DFT results

Compound & Symmetry & System & Method & Remark & Result & measured \\
\hline
FeMn$_5$ & No. 123 & at the lattice parameters of FeNi$_5$ & HSE06 hybrid DFT & doubtful: the cells may be in different spin or electronic states, so their differences needn't come from the stated change & net spin moment 2.23 μB/atom & - \\
NiPd3 & Cmmm & - & DFT-LDA & - & net spin moment 0.40 μB/atom & - \\
C$_4$H$_{10}$Cl$_2$N$_{10}$Zn & No. 15 & at a pressure of 4 GPa & HSE06 hybrid DFT & doubtful & hole eff. mass (directional harmonic avg.) 5.196 m₀ & - \\
Zn2SnC2 & Imm2 & - & r2SCAN+rVV10 & - & ρ 5.896 g/cm3; average distance from each atom to its closest neighbor 2.005 Å; a 2.725 Å; length of lattice vector b 3.504 Å; c lattice constant 32.26 Å; average first-shell bond length around the Zn site 2.233 Å & - \\
Y2Al3 & Cmcm & on the lattice of Y2Ga3 & r2SCAN meta-GGA & - & bulk modulus K 86 GPa & - \\
Hg$_3$Be$_5$S$_7$Se & No. 156 & (10$\bar{1}$0) plane strained biaxially by +0.8% & PET-MAD-S 1.6+D3(BJ) (machine-learned potential) & - & strain energy per atom 0.844 meV per atom; ⟨σ$_∥$⟩ (tension positive) 1.472 GPa & - \\
FeCoPI & - & sheet, +1% biaxial strain in its plane & MACE-MPA-0 (machine-learned potential) & - & strain energy per atom 1.214 meV per atom; average in-plane stress (tensile positive) 0.563 N/m & - \\
HfTiFe$_4$ & No. 164 & - & r2SCAN meta-GGA & doubtful & bulk modulus K 149 GPa & - \\
Ca$_3$Ir$_2$O$_6$ & No. 167 & - & r2SCAN meta-GGA & doubtful & hole eff. mass (directional harmonic avg.) 2.841 m₀ & - \\
C$_5$H$_3$BrN$_2$Te$_2$ & No. 1 & at a pressure of 4 GPa & r2SCAN+D3(BJ) & doubtful & conduction-band effective mass 0.29 m₀ & - \\
Sc$_2$O$_3$ & No. 12 & - & DFT (PBEsol) & - & computed band gap E$_g$ 3.77 eV & Sc2O3 (Ia-3): band gap 6.3 eV \\
CrB-type ScSi & No. 63 & - & mBEEF & - & cell volume per atom 18.1 Å^3/atom & - \\
Y$_2$TeS & No. 166 & - & HISS & - & computed band gap E$_g$ 0.00 eV & - \\
RuZn & No. 221 & - & SevenNet-l3i5 (machine-learned potential) & - & enthalpy of formation 0.17 eV atom⁻¹ & - \\
SiGeC$_2$ & No. 156 & - & PBEsol+D3(BJ) & - & computed band gap E$_g$ 1.60 eV & - \\
AgCNO & No. 58 & - & DFT (PBEsol) & doubtful & hole eff. mass (directional harmonic avg.) 1.448 m₀ & - \\